First-principles data

formula  space group  case  theory  remark  result  experimental value
hexagonal TaNb₅C₆  P6̄  (0001) plane strained biaxially by -1%  SevenNet-0 (machine-learned potential)  -  V/N 12.2 Å^3/atom  -
tetragonal VSiO₄  I4₁md  -  HSE06+D3(BJ)-ATM  -  net spin moment 0.17 Bohr magnetons per atom  -
orthorhombic ordered Ta₀.₇₅Nb₀.₂₅W₀.₂₅Mo₀.₇₅  Cmm2  -  PBE  -  lowest zone-center optical phonon frequency (negative if imaginary) 43.63 1/cm  -
tetragonal ZrMoRu₂N₂  P4mm  external pressure of 4 GPa  LDA  -  V/N 12.1 Å^3/atom  -
orthorhombic ordered Si₀.₂₅Ge₀.₇₅O₂  Immm  external pressure of 4.5 GPa  PBEsol  -  directionally averaged hole effective mass (harmonic mean) 1.235 m0  -
monoclinic InAl₂N₃  Cm  (010)-plane biaxial strain: +2.4%, cell clamped out of plane  MACE-MPA-0 (machine-learned potential)  -  strain energy per atom 16.86 meV per atom; ⟨σ∥⟩ (tension positive) 8.828 GPa  -
orthorhombic Pb₃ZrTi₂O₉  Pmm2  (001)-plane biaxial strain: +2%, cell clamped out of plane  PBE  doubtful  CBM effective mass 1.37 m0  -
cubic ordered KTa₀.₅Nb₀.₅O₃  Fm3̄m  -  PBE+U  -  theoretical Eg (direct) 1.670 eV  -
cubic ordered Cd₀.₅Hg₀.₅V₂O₄  F4̄3m  -  SevenNet-l3i5 (machine-learned potential)  not the ground state; without LO-TO splitting  highest phonon wavenumber at q = 0 (without LO–TO splitting) 634 1/cm  -
monoclinic Ag₃In₄Sb  Pm  -  PET-OMat-S (machine-learned potential)  -  ΔEf 0.02 eV/atom  -
rock-salt titanium monocarbide  Fm3̄m  uniaxial [001] strain of -1%  PBE  without LO-TO splitting  highest phonon wavenumber at q = 0 (without LO–TO splitting) 541 1/cm  -
orthorhombic ordered Al₀.₅Ga₀.₅P₀.₅As₀.₅  I2₁2₁2₁  -  PBE  -  theoretical VBM–CBM gap 1.27 eV  -
Hf3S4Se2  -  sheet, -1.5% biaxial strain in its plane  GLLB-SC  doubtful  CBM effective mass 0.41 m0  -
hexagonal manganese monoantimonide (MnSb)  P6₃/mmc  starting prototype: wurtzite  PBEsol  -  ΔEf 0.37 eV/atom  formation enthalpy -27.2 kJ/mol (hexagonal, 298 K)
delafossite NdCuO₂  -  -  PBE  -  density 5.786 g/cm^3; ⟨dNN⟩ 1.963 Å; unit-cell edge length a 3.737 Å; c lattice constant 17.07 Å; average Nd-site bond length (6 nearest neighbors) 2.388 Å  a = 3.712, c = 17.085 Å (powder XRD)
Ga4Se3Te3  -  sheet  r2SCAN  -  theoretical Eg (direct) 0.911 eV  -
tetragonal InPS₄  I4̄  -  LDA  -  incompressibility 27 GPa  -
titanium mononitride (TiN)  -  in the ZrN lattice  PBEsol  -  near-Fermi-level density of states (DOS, window half-width ≈ 0.2 eV) 0.578 states/eV per atom; average vF 5.535 10⁵ m/s; Voigt–Reuss–Hill shear modulus 86.63 GPa; VRH Young's modulus 195.6 GPa; elastic stiffness constant C11 152.4 GPa; elastic stiffness constant C12 55.48 GPa  unstrained TiN (cubic, Fm-3m): shear modulus 192 GPa; unstrained TiN (rock-salt, Fm-3m): Young's modulus 466 GPa
rhombohedral YAlGa₂N₄  R3m  -  optB88-vdW  -  CBM effective mass 0.33 m0  -
monoclinic YLuSi₂O₇  C2  (001)-plane biaxial strain: +1.6%, cell clamped out of plane  PBE  -  strain energy per atom 6.136 meV per atom; ⟨σ∥⟩ (tension positive) 4.917 GPa  -
trigonal Te  P3121  at 4.5 GPa  PET-OMat-S+D3(BJ) (machine-learned potential)  -  V/N 29.1 Å^3/atom  Te (P3121) at ambient pressure: volume 34.00 Å³/atom (diffraction)
trigonal In₂AlP₂As  P3m1  (0001)-plane biaxial strain: +3%, cell clamped out of plane  PBE  -  CBM effective mass 0.04 m0  -
monoclinic ordered Ga₀.₇₅Al₀.₂₅P₀.₇₅As₀.₂₅  Cm  -  PBE+D3(BJ)  -  directionally averaged hole effective mass (harmonic mean) 0.210 m0  -
tetragonal Zn₃SSe₂  I4̄m2  -  PET-OMat-S (machine-learned potential)  -  ΔEf -0.74 eV/atom  -
shandite-type Ni₃Tl₂S₂  -  (101̄0) plane strained biaxially by -3%  PET-OMAD-S (machine-learned potential)  -  strain energy per atom 10.88 meV per atom; ⟨σ∥⟩ (tension positive) -3.684 GPa  -
CdZnO2  P3m1  -1.2% biaxial strain in the (0001) plane  PBEsol  -  lowest zone-center optical phonon frequency (negative if imaginary) 58.79 1/cm  -
tetragonal ordered Mg₀.₅Zn₀.₅O  P4̄m2  [100]–[001] shear strain: +3.6%  LDA  without LO-TO splitting  highest phonon wavenumber at q = 0 (without LO–TO splitting) 561 1/cm  -
orthorhombic IrSnO₄  Cmmm  (100)-plane biaxial strain: +3%, cell clamped out of plane  PBE  -  near-Fermi-level density of states (DOS, window half-width ≈ 0.2 eV) 0.474 states/eV per atom; spin polarization near the Fermi level -12.73 %; maximum spin magnetic moment on a single atom 0.357 μ_B; strain energy per atom 32.27 meV per atom; ⟨σ∥⟩ (tension positive) 13.67 GPa  -
monoclinic Ir₇Ni  C2/m  -  PET-OMat-S (machine-learned potential)  without LO-TO splitting  highest phonon wavenumber at q = 0 (without LO–TO splitting) 207 1/cm  -
FeRu  Pm-3m  +1% biaxial strain in the (001) plane  CHGNet 0.3.0 (machine-learned potential)  -  V/N 12.8 Å^3/atom  -
Ti2Pt2GeSi  R3m  -1% biaxial strain in the (11-20) plane  PW91  doubtful  CBM effective mass 0.53 m0  -
monoclinic Li₃CoNi₄O₈  C2/m  -  PBE+U  -  net spin moment 0.38 Bohr magnetons per atom  -